Computed values

Calculations on LaNi₄O₁₀Y₃ [Pm] with HSE yield a shear modulus (Hill average) of 64.68 GPa, a Young's modulus (Hill average) of 171.2 GPa, an energy of mixing from La2Ni2O5 and Y2Ni2O5 in the P42/m structure of 9.849 meV/atom, a Poisson's ratio (Hill average) of 0.323, a longitudinal speed of sound in a polycrystal of 6.285 km/s and a transverse speed of sound in a polycrystal of 3.213 km/s.
With HSE, we obtain for GeLi₂S₄Sr (100) [I4̄2m] (13.0 Å thin film) an electron affinity of 3.75 eV.
With PET-OMat-S (machine-learned potential), we obtain for BiCsRbTl [Imm2] a volume of 47.2 Å³/atom.
With r²SCAN, we obtain for a Se substitutional on S (Se_S) (site 3 of 3) in CdHg₂S₃ [Cc] (1 in every 18 substituted) a lattice constant a of 7.253 Å, a lattice constant b of 12.57 Å, a lattice constant c of 7.259 Å, a mean distance from the doped site to its 4 nearest neighbours of 2.654 Å and a change in volume per atom of 0.713 %.
With r²SCAN, we obtain for AlCd₂Ir₂Sn₃ [Cm] a mean distance from Sn to its 12 nearest neighbours of 3.086 Å and a mean distance from Al to its 12 nearest neighbours of 3.002 Å.
Calculations on a neutral I interstitial in I [Cmcm] (32-atom cell) with HSE06+D3(BJ) (remark: doubtful: the k-mesh, or the interpolation on it, may be too coarse) yield a calculated widest gap near the Fermi level of 0.740 eV. In the lab, undoped I (Cmce) shows a band gap of 1.3 eV.
With GGA-PBEsol, we obtain for GeMg₂ [P4/nmm] a density of states within about 0.4 eV of the Fermi level of 0.285 states/eV per atom.
Calculations on Lu substituting for Sc in ScRuGa5 [P4/mmm] (1 in 4) with r²SCAN yield a substitution energy of -0.01 eV.
With rev-vdW-DF2, we obtain for AgAu₈Pd₂ (110) [C2/m] (7.8 Å thin film) a work function of 5.31 eV.
Calculations on Ag₃Au₂ (100) [Fdd2] (9.7 Å thin film) with r²SCAN yield a work function of 4.70 eV.
With vdW-DF2, we obtain for a neutral missing Pd atom (v_Pd) (next to 12 Pd) in GePd₇ [Fm3̄m] (32-atom host supercell) a density of states within about 0.4 eV of the Fermi level of 1.266 states/eV per atom.
With DFT-LDA, we obtain for a Sn substitutional on Al (Sn_Al) (site 3 of 4) in Al₄AsGa₂P₅ [Cm] (1 in every 12 substituted) (remark: doubtful: it includes the strain energy of another functional's geometry) a substitution energy of 2.02 eV.
Calculations on Y10In3Sn3 [P-62m] with r2SCAN+SOC yield a density of states within about 0.4 eV of the Fermi level of 0.718 states/eV per atom.
With MS0, we obtain for the (11-20) surface of K2Na2HgAs2 [R-3m] (13.3 Å film) an ionization energy of 3.27 eV.
With DFT-LDA, we obtain for Ca₅Mg₄Y (110) [P4/mmm] (5.5 Å thin film) (remark: doubtful) a density of states within about 0.2 eV of the Fermi level of 1.000 states/eV per atom.
With HISS, we obtain for neutral H in an interstitial position (Hᵢ) in B₂Cr₃ [P4/mbm] (30-atom host supercell) a density of states within about 0.4 eV of the Fermi level of 0.404 states/eV per atom.
With vdW-DF-cx, we obtain for Bi substituting for Pt in PtTeCl2 [P21/m] (1 in 8) a calculated gap between filled and empty levels of 0.124 eV.
With rMS-RPBEl, we obtain for As substituting for Sb in TiPd2Sb [P4/mmm] (1 in 8) a density of states within about 0.4 eV of the Fermi level of 0.652 states/eV per atom.
With HISS, we obtain for CdI2-type Br₂V (remark: not the ground state) a largest spin moment on one atom of 2.755 μB.
With r²SCAN, we obtain for a neutral missing Ti atom (v_Ti) in GeO₄Ti [I4₁md] (48-atom host supercell) a mean outward shift of the defect site's first shell of neighbours of 0.083 Å and a largest shift of a host atom of 0.198 Å.
Calculations on a neutral Al antisite on the Ag site (Al_Ag) (next to 6 Ag, 1 Al and 7 Mg) in Ag₆AlMg₅ [C2/m] (24-atom host supercell) with MVS yield a density of states within about 0.4 eV of the Fermi level of 0.249 states/eV per atom.
With SOGGA, we obtain for La₂Lu₂SSeTe₂ [P2/m] an energy of formation of -1.59 eV/atom.
Calculations on Cl₁₈KRb₂V₃ [Imm2] with GGA-PBEsol yield an energy of formation of -1.29 eV/atom.
Calculations on AgCu₄ [P4/nmm] with PET-OMAD-S (machine-learned potential) yield an energy of formation of 0.04 eV/atom.